compound; symmetry; functional; remark; result; experiment
orthorhombic terbium orthoborate; #40; r2SCAN; 4f levels left out; calculated minimum direct band gap 5.69 eV; -
CsIF8; P4/nmm; HSE06; -; "calculated minimum direct band gap 4.09 eV; calculated band gap including spin-orbit coupling 4.08 eV; calculated minimum direct band gap with spin-orbit coupling 4.10 eV"; -
cubic cesium titanium bromide; #225; HSE06; -; "calculated minimum direct band gap 2.74 eV; calculated band gap including spin-orbit coupling 2.62 eV"; optical gap 1.76 eV (diffuse reflectance)
Ag2P7; C2/m; r2SCAN; -; calculated minimum direct band gap 1.15 eV; -
tetragonal KInCl2; #123; HSE06; -; "calculated minimum direct band gap 2.21 eV; calculated band gap including spin-orbit coupling 2.17 eV"; -
Rb2KScF6; P21/c; HSE06; -; "calculated minimum direct band gap 8.91 eV; calculated band gap including spin-orbit coupling 8.90 eV"; -
trigonal K3LiCr2O8; #164; HSE06; -; "calculated minimum direct band gap 4.42 eV; calculated band gap including spin-orbit coupling 4.39 eV"; -
orthorhombic Ba3CrO6; #36; HSE06; -; "calculated minimum direct band gap 1.87 eV; calculated band gap including spin-orbit coupling 1.86 eV"; -
rhombohedral Cs3Y3PuO8; #166; HSE06; -; calculated minimum direct band gap 3.20 eV; -
monoclinic chromium trioxide; #15; HSE06; -; "calculated minimum direct band gap 3.79 eV; calculated band gap including spin-orbit coupling 3.77 eV"; CrO3 (Ama2): optical gap 2.0 eV (crystalline)
triclinic C13H16N2O5; #2; r²SCAN+rVV10; -; calculated minimum direct band gap 2.49 eV; -
monoclinic MgCrP2O7; #5; HSE06; -; calculated minimum direct band gap 4.20 eV; -
Sr2ZrTiO6; Fm-3m; HSE06; -; "calculated minimum direct band gap 3.99 eV; calculated band gap including spin-orbit coupling 3.97 eV"; -
monoclinic Cu2ZnSiTeSe3; #8; HSE06; -; "calculated minimum direct band gap 1.34 eV; calculated band gap including spin-orbit coupling 1.26 eV; calculated minimum direct band gap with spin-orbit coupling 1.26 eV"; -
RbBi3O4I2; Amm2; HSE06; -; "calculated minimum direct band gap 3.03 eV; calculated band gap including spin-orbit coupling 2.01 eV; calculated minimum direct band gap with spin-orbit coupling 2.24 eV"; -
monoclinic RbCrP2Se5S2; #5; HSE06; -; calculated minimum direct band gap 2.56 eV; -
NaLaSeS; R3m; HSE06; -; "calculated minimum direct band gap 3.61 eV; calculated band gap including spin-orbit coupling 3.00 eV"; -
CaBO2(OH); P21/c; HSE06; -; "calculated minimum direct band gap 6.85 eV; calculated band gap including spin-orbit coupling 6.85 eV"; -
monoclinic Na2Al2TeS3; #5; HSE06; -; "calculated minimum direct band gap 4.15 eV; calculated band gap including spin-orbit coupling 4.01 eV; calculated minimum direct band gap with spin-orbit coupling 4.08 eV"; -
hexagonal LiCe3SiS7; #173; HSE06; -; calculated minimum direct band gap 2.91 eV; -
orthorhombic InNbB2O6; #31; GW (G₀W₀@r²SCAN); -; "calculated minimum direct band gap 4.46 eV; Z factor at the valence band edge 0.79; QP weight at the CBM 0.80; calculated band gap including spin-orbit coupling 4.45 eV; calculated minimum direct band gap with spin-orbit coupling 4.45 eV"; -
CaZnBr4; Cmcm; HSE06; -; "calculated minimum direct band gap 4.61 eV; calculated band gap including spin-orbit coupling 4.53 eV"; -
trigonal Y6CdSi2S14; #143; HSE06; -; "calculated minimum direct band gap 3.03 eV; calculated band gap including spin-orbit coupling 2.95 eV"; -
triclinic V4O7F5; #1; HSE06; -; calculated minimum direct band gap 2.52 eV; -